Simulation summary

HgNbHS2 (space group P-6m2) by r²SCAN+rVV10 → volumetric mass density 6.71 g/cc, energy relative to competing phases 21 meV atom⁻¹, cohesive energy of the solid 3.98 eV atom⁻¹
HgCd2BeTe4 (space group Pmm2) by r²SCAN+rVV10 → atomic volume 31.1 Å³ per atom
Zr-Co-In compound ZrCoIn (space group P$\bar{6}$2m), (10$\bar{1}$1) surface plane by r2SCAN → E$_{surf}$ 1.75 J m-2
Ti-W-Re compound TiW$_6$Re$_3$ (space group R$\bar{3}$m) by r2SCAN → atomic volume 15.5 Å³ per atom
hafnium titanate (space group I4$_1$/amd) by r²SCAN+U → E$_f$ -3.48 eV atom⁻¹ [experiment: HfTiO4 (orthorhombic alpha-PbO2 type, disordered, Pbcn): formation enthalpy -2034 kJ/mol (powder, 298 K, oxide-melt solution calorimetry with tabulated oxide enthalpies)]
Sn$_2$SbAsTe$_2$ (space group P3m1) by r²SCAN+rVV10 → atomic volume 29.7 Å³ per atom
BaCaLa$_2$O$_2$F$_6$ (space group R3m) by HSE06 → calculated bandgap 5.87 eV
lanthanum iron silicide LaFeSi$_3$ (space group I4mm) by anisotropic Eliashberg theory in r²SCAN → anisotropic Eliashberg T$_c$ (r2SCAN, with any spin-orbit correction) 0.2 K
Ti$_3$Nb$_2$C$_3$N$_2$ (space group R$\bar{3}$m), pair: C N by PET-MAD scaled to r²SCAN, in a cluster expansion on structures that the potential relaxed and DFT didn't (remark: or higher, for two elements that lie mostly apart) → complete disordering temperature (MLIP-based cluster expansion, scaled to DFT) 4000 K
Th$_2$Pa$_2$SnN$_4$Te (space group P4/mmm) by r2SCAN → K$_0$ 97 GPa
RhIrSe3 (space group R-3), (0001) surface by r²SCAN+rVV10 → E$_{surf}$ 1.16 J m-2
gallium aluminum antimonide GaAl$_3$Sb$_4$ (space group P$\bar{4}$3m) by r²SCAN+rVV10 → volumetric mass density 4.56 g/cc, energy relative to competing phases 3 meV atom⁻¹, cohesive energy of the solid 3.40 eV atom⁻¹
PtSiS (space group P2$_1$3) by r²SCAN+D4 → K$_0$ 163 GPa
Na$_4$Sn$_2$Sb$_2$IBr (space group R3m), (10$\bar{1}$7) surface plane by r²SCAN+rVV10 (remark: may be polar) → E$_{surf}$ 0.46 J m-2
Gd3BiO3 (space group C2/m) by r2SCAN → shear modulus μ 44 GPa, Young's modulus of elasticity 114 GPa
ZnGaAlSiN4 (space group Pc) by r²SCAN+rVV10 → volumetric mass density 4.86 g/cc, energy relative to competing phases -2 meV atom⁻¹, cohesive energy of the solid 5.17 eV atom⁻¹
MnPt3O4 (space group Pm-3n) by Meep, on r²SCAN+U → wire-grid polarizer extinction ratio at 365 nm 18.7 dB, wire-grid polarizer transmittance at 365 nm 69 %
sodium indium tin germanide NaInSn$_3$Ge$_2$ (space group P2$_1$2$_1$2), temperature: 300, bands: hse06, carriers: electrons, doping: 19 by strained cells' levels (r²SCAN, without spin-orbit coupling) → electron deformation potential 2.9 eV
Mn3Sb2S6 (space group Cmc21) by r²SCAN+rVV10, with PBEsol+U's ε∞ → maximum zone-center phonon frequency with LO-TO splitting 318 1/cm, largest principal refractive index 3.58
Na$_5$(CN$_2$)$_2$(N$_3$) (space group I4/mmm), (301) surface plane by r2SCAN (remark: may be polar) → E$_{surf}$ 0.67 J m-2
Ti$_4$P$_3$S (space group P$\bar{3}$m1) by r2SCAN → energy relative to competing phases 45 meV atom⁻¹, Fermi-level density of states 0.41 per eV per atom
TlF (space group Cmcm) by rev-vdW-DF2 → volumetric mass density 8.04 g/cc, energy relative to competing phases 11 meV atom⁻¹ [experiment: TlF (Pbcm): density 8.23 g/cm³ (277 K)]
Na4Pb2Sb2IBr (space group R3m) by HSE06+D3 → calculated minimum direct band gap 1.11 eV, volumetric mass density 5.40 g/cc, energy relative to competing phases 70 meV atom⁻¹
TmCuZnS3 (space group P-1) by r²SCAN+rVV10 → shear modulus μ 30 GPa, Young's modulus of elasticity 77 GPa